Simulation summary

Hg3BeSe4 in I-42m, tetragonal | r2SCAN+rVV10 | average volume per atom 25.3 Å³ per atom
EuAgF4 in I4_1/amd, tetragonal | r²SCAN | average volume per atom 14.7 Å³ per atom
K3FeAs2O6 in P-3m1, trigonal | r2SCAN+U | average volume per atom 15.6 Å³ per atom
Sn4S5 in C2/m, monoclinic | r²SCAN | average volume per atom 26.2 Å³ per atom
Ca3Bi2O in Pbam, orthorhombic | r2SCAN+rVV10 | average volume per atom 26.4 Å³ per atom
Bi6Cr2O15 in Ccc2, orthorhombic | HSE06 | average volume per atom 16.5 Å³ per atom
Zr2N2Se in P6_3/mmc, hexagonal | r²SCAN | average volume per atom 15.3 Å³ per atom
Li2CaI4 in P4_122, tetragonal | r²SCAN | average volume per atom 35.3 Å³ per atom
ordered Rb0.5Li0.5FeSi2O6 in C2, monoclinic | r2SCAN+U | average volume per atom 11.3 Å³ per atom
BiZnO2Cl in P21/m | r²SCAN | average volume per atom 18.6 Å³ per atom
La3InO6 in Cmc2_1, orthorhombic | HSE06 | average volume per atom 16.4 Å³ per atom
MnCoAl2 in I4/mmm, tetragonal | r²SCAN | average volume per atom 12.5 Å³ per atom
MnFe2Ge3 in Cmmm, orthorhombic | r²SCAN | average volume per atom 14.7 Å³ per atom
CaZn2N2 in P-3m1, trigonal | r2SCANh | average volume per atom 12.2 Å³ per atom
ordered Mg0.2Zn0.8S in P3m1, trigonal | r2SCAN+rVV10 | average volume per atom 20.0 Å³ per atom
Ti2GaN MAX phase | PBEsol | average volume per atom 12.7 Å³ per atom
NbMnSi in P-62m, hexagonal | r2SCAN+rVV10 | average volume per atom 14.3 Å³ per atom; vs lab value: volume = 14.07 Å³/atom (diffraction)
Ba3NiRuIrO9 in P-3m1, trigonal | r²SCAN | average volume per atom 13.5 Å³ per atom
Sr3Fe2O5Br2 in I4/mmm, tetragonal | HSE06+D3 | average volume per atom 16.0 Å³ per atom; vs lab value: volume = 16.56 Å³/atom (diffraction)
V3Cr2 in I4/mmm, tetragonal | r²SCAN | average volume per atom 12.6 Å³ per atom
ScCoSn in Pnma, orthorhombic | r²SCAN | average volume per atom 18.5 Å³ per atom
Cd2ZnS3 in Cmc2_1, orthorhombic | r²SCAN | average volume per atom 23.3 Å³ per atom
Fe3Co5 in Cmmm, orthorhombic | r²SCAN | average volume per atom 11.3 Å³ per atom
Zr2NbC3 in Immm | r²SCAN | average volume per atom 12.4 Å³ per atom